Computed values

- Pd2AuSn2 (space group P-3m1): BEEF-vdW density of states N(E) averaged over approximately EF ± 0.2 eV 0.303 states/eV per atom
- Cu3Ni4 (space group R3): rMS-RPBEl density of states N(E) averaged over approximately EF ± 0.2 eV 0.811 states/eV per atom, DOS spin polarization near EF -54.25 %, largest atomic spin magnetic moment 0.479 Bohr magnetons
- Mo2SeTe3 (space group Pm), -3% uniaxial strain along [100]: HSE06+D3(BJ) density of states N(E) averaged over approximately EF ± 0.2 eV 0.147 states/eV per atom, elastic strain energy 9.931 meV/atom, applied uniaxial stress (σ > 0 for tension) -4.442 GPa
- B4P2NSb (space group P-4m2): DFT-r2SCAN density of states N(E) averaged over approximately EF ± 0.2 eV 0.042 states/eV per atom
- CsZn2 (space group Imma), on the lattice of CsHg2: DFT (LDA) density of states N(E) averaged over approximately EF ± 0.2 eV 0.539 states/eV per atom
- Rh3IrYCa (space group R3m), [0001], [1-100] shear strain component = +1.2%: HSEsol density of states N(E) averaged over approximately EF ± 0.2 eV 0.574 states/eV per atom, elastic strain energy 0.465 meV/atom, tangential stress 0.727 GPa
- Si5C (space group P3m1), with the lattice vectors of Ge5C: r²SCAN+rVV10 density of states N(E) averaged over approximately EF ± 0.2 eV 0.050 states/eV per atom
- In4BiNi (space group P4/mmm): rev-vdW-DF2 density of states N(E) averaged over approximately EF ± 0.2 eV 0.427 states/eV per atom
- ordered NbGe0.75Sn0.25 (space group Pm): HSEsol+SOC density of states N(E) averaged over approximately EF ± 0.2 eV 0.448 states/eV per atom
- NbSi2 (space group Cmcm): SG4 density of states N(E) averaged over approximately EF ± 0.2 eV 0.427 states/eV per atom
- La2Ca3 (space group R-3m), external pressure of 8 GPa: WC density of states N(E) averaged over approximately EF ± 0.2 eV 1.377 states/eV per atom
- Ti2Se3 (space group R-3c), biaxially strained by +1% in the (0001) plane, cell otherwise fixed: DFT-PBEsol density of states N(E) averaged over approximately EF ± 0.2 eV 0.813 states/eV per atom, elastic strain energy 2.205 meV/atom, mean in-plane stress (negative in compression) 1.762 GPa
- AlB2-type TaB2, biaxially strained by +2.4% in the (10-10) plane, cell otherwise fixed: DFT-PBEsol density of states N(E) averaged over approximately EF ± 0.2 eV 0.367 states/eV per atom, average electron speed at the Fermi level 8.222 10⁵ m/s, elastic strain energy 23.43 meV/atom, mean in-plane stress (negative in compression) 16.40 GPa
- Ge2TeSe4S2 (space group C2), -1% [010] uniaxial strain: DFT (LDA) density of states N(E) averaged over approximately EF ± 0.2 eV 0.192 states/eV per atom, elastic strain energy 0.495 meV/atom, applied uniaxial stress (σ > 0 for tension) -0.719 GPa
- Cu5Ge (space group R32): DFT-HSE06 density of states N(E) averaged over approximately EF ± 0.2 eV 0.226 states/eV per atom
- cubic ReO3, +1.5% [111] uniaxial strain: r²SCAN+D3(BJ)-ATM density of states N(E) averaged over approximately EF ± 0.2 eV 0.216 states/eV per atom, average electron speed at the Fermi level 8.849 10⁵ m/s, orientationally averaged unscreened plasma frequency 5.851 eV, free-carrier plasma energy in the ab plane 5.817 eV, c-axis Drude plasma frequency 5.919 eV, directionally averaged resistivity–mean free path product 13.01 10⁻¹⁶ Ω m² [experiment: ReO3 (Pm-3m): plasma energy 5.5 eV (by Drude analysis of optical data, on a bulk sample); unstrained ReO3 (Pm-3m): plasma energy 5.5 eV]
- SnPtZnLi (space group F-43m): DFT-PBEsol density of states N(E) averaged over approximately EF ± 0.2 eV 0.262 states/eV per atom, average electron speed at the Fermi level 9.858 10⁵ m/s, Voigt–Reuss–Hill shear modulus 29.27 GPa, polycrystalline Young's modulus (Hill) 80.60 GPa, C11 121.4 GPa, C12 103.0 GPa
- Ti2Al (space group P63/mmc): rMS-RPBEl density of states N(E) averaged over approximately EF ± 0.2 eV 1.084 states/eV per atom
- Ga3AlP2Sb2 (space group P3m1), on the lattice of Ga3AlP2As2: OFR2 density of states N(E) averaged over approximately EF ± 0.2 eV 0.027 states/eV per atom
- Ge3S3Se2Te (space group P3m1): r²SCAN+rVV10 density of states N(E) averaged over approximately EF ± 0.2 eV 0.337 states/eV per atom
- SnInCu2Ag2 (space group I4mm): DFT-r2SCAN density of states N(E) averaged over approximately EF ± 0.2 eV 0.346 states/eV per atom
- SnAgLi2 (space group Fm-3m), with the lattice vectors of Rh2AgSn: SCAN density of states N(E) averaged over approximately EF ± 0.2 eV 0.257 states/eV per atom, average electron speed at the Fermi level 11.69 10⁵ m/s
- InNi4Zr (space group F-43m): DFT-r2SCAN density of states N(E) averaged over approximately EF ± 0.2 eV 0.829 states/eV per atom, orientationally averaged unscreened plasma frequency 3.122 eV, directionally averaged resistivity–mean free path product 12.09 10⁻¹⁶ Ω m²
- ZrReS4 (space group Cm): r²SCAN-L density of states N(E) averaged over approximately EF ± 0.2 eV 0.269 states/eV per atom